DFT results

* zinc blende InP, (1 1 0)-oriented surface, 12.5 Å slab: LDA calculated band gap Eg 0.95 eV; vs lab value: bulk InP (sphalerite, F-43m): band gap 1.35 eV (at Γ)
* Ge2STe (Cm): HSE06 calculated band gap Eg 0.94 eV
* Mo3SSe5 (Cm, No. 8), sheet, 2L: HSE06@PBE calculated band gap Eg 1.61 eV
* InGaPAs (R3m, No. 160), (11-20)-oriented surface, 8.3 Å slab: revPBE+D3(BJ) calculated band gap Eg 1.28 eV
* InGaSSe (P3m1): HSE06@PBE calculated band gap Eg 1.38 eV
* lithium tantalum niobium oxide (Li2TaNbO6) (Amm2, No. 38), (0 1 0)-oriented surface, 9.8 Å slab: PBEsol calculated band gap Eg 3.10 eV
* tungsten chromium nitride (WCrN2) (I4mm, No. 107), (1 1 0)-oriented surface, 3.9 Å slab: PBE (remark: doubtful) calculated band gap Eg 0.00 eV
* magnesium zinc oxide (MgZn4O5) (Imm2, No. 44): LDA calculated band gap Eg 0.97 eV; vs lab value: Mg0.2Zn0.8O (wurtzite, P63mc): band gap 3.58 eV (film, 300 K, UV-Vis transmittance and reflectance)
* Co-Ni-Cu compound CoNiCu (I4mm, No. 107), (1 1 0)-oriented surface, 8.7 Å slab: PBEsol calculated band gap Eg 0.00 eV
* cesium rubidium potassium bromide (Cs2Rb3KBr6) (Cmmm, No. 65): PBE0@PBE calculated band gap Eg 5.86 eV
* TeSe5 (C2, No. 5), (1 0 0)-oriented surface, 21.0 Å slab: PBE0@PBE calculated band gap Eg 1.45 eV
* AlGa2N3 (Fmm2), sheet, 1 layer: PBEsol0 calculated band gap Eg 4.58 eV; vs lab value: AlGa2N3 (alloy, P63mc): band gap 4.09 eV (film, photoluminescence peak)
* W2GeSi (P-6m2, No. 187), (11-20)-oriented surface, 4.7 Å slab: r2SCAN calculated band gap Eg 0.00 eV
* thortveitite-type Sc2Si2O7, (1 1 0)-oriented surface, 5.1 Å slab: PBE calculated band gap Eg 3.67 eV
* Hf3ZrCN3 (Cm, No. 8): r2SCAN calculated band gap Eg 0.00 eV
* wurtzite ZnO (P63mc, No. 186): PBE0@PBE calculated band gap Eg 3.17 eV; vs lab value: band gap 3.44 eV
* Hg2SO4 (P2/c, No. 13): PBEsol calculated band gap Eg 1.93 eV
* BiSbSTe2 (R3m, No. 160), sheet, 2L: HSE06 calculated band gap Eg 0.80 eV
* PbSiN2 (P3m1), sheet, 1 layer: PBE+D3(BJ) calculated band gap Eg 1.33 eV
* ScInGaAlO6 (R3): LDA (VWN) calculated band gap Eg 3.06 eV
* rock-salt KCl (Fm-3m): HSE06@PBE calculated band gap Eg 6.48 eV; vs lab value: band gap 8.7 eV (single crystal, direct)
* In2GaP3 (Cmc21): HSE06@PBE calculated band gap Eg 1.53 eV
* B3P2Sb (P3m1), (11-20) surface, 10.2 Å film: LDA calculated band gap Eg 0.00 eV
* Li3PS4 (I-42m, No. 121), (1 0 0)-oriented surface, 13.9 Å slab: PBE0@PBE calculated band gap Eg 4.02 eV